crystal, symmetry, system, functional, remark, orientationally averaged effective hole mass (harmonic average) [mₑ], experiment
RuAsSe, P21/c, -, DFT-PBEsol, -, 0.860, -
2H-WSe2, P63/mmc, +3.38% shear strain between [11-20] and [1-100], DFT-r2SCAN, -, 0.841, "WSe2 (monolayer, P63/mmc): hole mass 0.45 m_e (monolayer, temperature dependence of Shubnikov-de Haas oscillation amplitude)"
hexagonal La2O3, -, +4.5% shear strain between [1-100] and [0001], DFT-PBEsol, doubtful, 1.506, -
C12H10Cl2HgN2O4, P-1, -4.5% biaxial strain in the (001) plane, r²SCAN+D3(BJ), doubtful, 1.839, -